DFT results

According to r²SCAN, Ag2NiPd2 in P2/m, no. 10 (remark: doubtful) has a transverse wave speed c_T in a polycrystalline solid of 2.015 km s⁻¹ and a Debye temperature Θ_D from the average sound velocity of 273.3 K.
At the DFT-LDA level, AgI2Rb3 in Immm, no. 71 shows a transverse wave speed c_T in a polycrystalline solid of 1.188 km s⁻¹ and a Debye temperature Θ_D from the average sound velocity of 112.1 K.
According to GGA-PBEsol, IrPSb in P2_1/c, no. 14 has a transverse wave speed c_T in a polycrystalline solid of 3.156 km s⁻¹ and a Debye temperature Θ_D from the average sound velocity of 395.1 K.
At the GGA-PBEsol level, Ag2Ba2Cd2S5 in C2/m, no. 12 shows a transverse wave speed c_T in a polycrystalline solid of 1.723 km s⁻¹ and a Debye temperature Θ_D from the average sound velocity of 201.3 K.
According to GGA-PBEsol, Au3Cu4InSn4 in I-42m, no. 121 has a transverse wave speed c_T in a polycrystalline solid of 1.497 km s⁻¹ and a Debye temperature Θ_D from the average sound velocity of 188.3 K.
At the HSE level, MoNb3 in Immm, no. 71 shows a transverse wave speed c_T in a polycrystalline solid of 2.153 km s⁻¹ and a Debye temperature Θ_D from the average sound velocity of 281.5 K. Experiment gives MoNb3 (alloy, Im-3m) a Debye temperature of 305 K (calorimetric, low-temperature specific heat).
According to GGA-PBEsol, CdHgMgSe3 in Cm, no. 8 has a transverse wave speed c_T in a polycrystalline solid of 1.603 km s⁻¹ and a Debye temperature Θ_D from the average sound velocity of 177.7 K.
At the MACE-MPA-0 (machine-learned potential) level, Ac3H3Li2NaSb3 in R3, no. 146 shows a transverse wave speed c_T in a polycrystalline solid of 2.322 km s⁻¹ and a Debye temperature Θ_D from the average sound velocity of 275.0 K.
At the Stillinger-Weber (force field) level, ordered Cd0.5Hg0.25Zn0.25Se0.75S0.25 in Pmm2, no. 25 shows a transverse wave speed c_T in a polycrystalline solid of 2.205 km s⁻¹ and a Debye temperature Θ_D from the average sound velocity of 248.2 K.
According to PET-OMat-S (machine-learned potential), As3Nb3PSb2Ta3 in C2, no. 5 has a transverse wave speed c_T in a polycrystalline solid of 2.855 km s⁻¹ and a Debye temperature Θ_D from the average sound velocity of 356.7 K.
At the GGA-PBEsol level, Ge4C in C2/m shows a transverse wave speed c_T in a polycrystalline solid of 3.410 km s⁻¹ and a Debye temperature Θ_D from the average sound velocity of 428.9 K.
According to PET-OMAD-S (machine-learned potential), KIBr in C2/m has a transverse wave speed c_T in a polycrystalline solid of 0.882 km s⁻¹ and a Debye temperature Θ_D from the average sound velocity of 84.18 K.
At the r²SCAN level, ordered Rb0.5K0.5TlAg2Te2 in C2/m, no. 12 shows a transverse wave speed c_T in a polycrystalline solid of 1.488 km s⁻¹ and a Debye temperature Θ_D from the average sound velocity of 156.0 K.
At the GGA-PBEsol level, BaEu4Mg in P4/mmm, no. 123 shows a transverse wave speed c_T in a polycrystalline solid of 1.433 km s⁻¹ and a Debye temperature Θ_D from the average sound velocity of 139.9 K.
According to PET-OMAD-S (machine-learned potential), ordered In0.5Ga0.5S in Pmn2_1, no. 31 has a transverse wave speed c_T in a polycrystalline solid of 2.154 km s⁻¹ and a Debye temperature Θ_D from the average sound velocity of 255.0 K.
At the DFT-LDA level, CdZn4SeTe4 in Imm2 shows a transverse wave speed c_T in a polycrystalline solid of 2.036 km s⁻¹ and a Debye temperature Θ_D from the average sound velocity of 225.1 K.
According to PET-MAD-S 1.6+D3(BJ) (machine-learned potential), ordered Ra2SrSe2.5S0.5 in C2/m, no. 12 has a transverse wave speed c_T in a polycrystalline solid of 1.988 km s⁻¹ and a Debye temperature Θ_D from the average sound velocity of 199.8 K.
According to GGA-PBEsol, GaN5Y4 in Imm2, no. 44 has a transverse wave speed c_T in a polycrystalline solid of 2.321 km s⁻¹ and a Debye temperature Θ_D from the average sound velocity of 307.6 K.
At the GGA-PBEsol level, Al2NP in Pmn2_1, no. 31 shows a transverse wave speed c_T in a polycrystalline solid of 4.306 km s⁻¹ and a Debye temperature Θ_D from the average sound velocity of 586.9 K.
At the PET-OMAD-S (machine-learned potential) level, Cu4TiTe2S2 in Fmm2 shows a transverse wave speed c_T in a polycrystalline solid of 2.277 km s⁻¹ and a Debye temperature Θ_D from the average sound velocity of 280.8 K.
According to GGA-PBEsol, PSbSnZn in Cc, no. 9 has a transverse wave speed c_T in a polycrystalline solid of 2.428 km s⁻¹ and a Debye temperature Θ_D from the average sound velocity of 270.7 K.
According to GGA-PBEsol, ordered Mg0.25Hg0.75Se in P-43m, no. 215 has a transverse wave speed c_T in a polycrystalline solid of 1.423 km s⁻¹ and a Debye temperature Θ_D from the average sound velocity of 156.8 K.
According to GGA-PBEsol, AsFe5Si in P4/mmm, no. 123 has a transverse wave speed c_T in a polycrystalline solid of 2.426 km s⁻¹ and a Debye temperature Θ_D from the average sound velocity of 358.0 K.
At the GGA-PBEsol level, Hg2PbS6Sn3 in P-31m, no. 162 shows a transverse wave speed c_T in a polycrystalline solid of 1.585 km s⁻¹ and a Debye temperature Θ_D from the average sound velocity of 185.5 K.
According to HSE, CoIrNbRu in Pmmm, no. 47 has a transverse wave speed c_T in a polycrystalline solid of 3.610 km s⁻¹ and a Debye temperature Θ_D from the average sound velocity of 500.9 K.
According to GGA-PBEsol, Ga4PAs2Sb in I-4 has a transverse wave speed c_T in a polycrystalline solid of 2.831 km s⁻¹ and a Debye temperature Θ_D from the average sound velocity of 327.3 K.
According to GGA-PBEsol, ordered In0.2Al0.8P0.2As0.8 in R3m, no. 160 has a transverse wave speed c_T in a polycrystalline solid of 3.073 km s⁻¹ and a Debye temperature Θ_D from the average sound velocity of 356.3 K.
At the GGA-PBEsol level, AlGa2In3P6 in P-4m2, no. 115 shows a transverse wave speed c_T in a polycrystalline solid of 3.049 km s⁻¹ and a Debye temperature Θ_D from the average sound velocity of 357.2 K.
According to PET-OMat-S (machine-learned potential), Ag6AuCd2Zn3 in C2/m, no. 12 has a transverse wave speed c_T in a polycrystalline solid of 1.283 km s⁻¹ and a Debye temperature Θ_D from the average sound velocity of 166.1 K.
At the GGA-PBEsol level, Ba3Br5Cl in Amm2, no. 38 shows a transverse wave speed c_T in a polycrystalline solid of 1.478 km s⁻¹ and a Debye temperature Θ_D from the average sound velocity of 156.0 K.
At the HSE level, NiPtRu2 in Cmmm, no. 65 shows a transverse wave speed c_T in a polycrystalline solid of 3.268 km s⁻¹ and a Debye temperature Θ_D from the average sound velocity of 459.5 K.
According to r²SCAN, ordered RbAu3Se1.5S0.5 in Cm, no. 8 has a transverse wave speed c_T in a polycrystalline solid of 0.844 km s⁻¹ and a Debye temperature Θ_D from the average sound velocity of 91.44 K.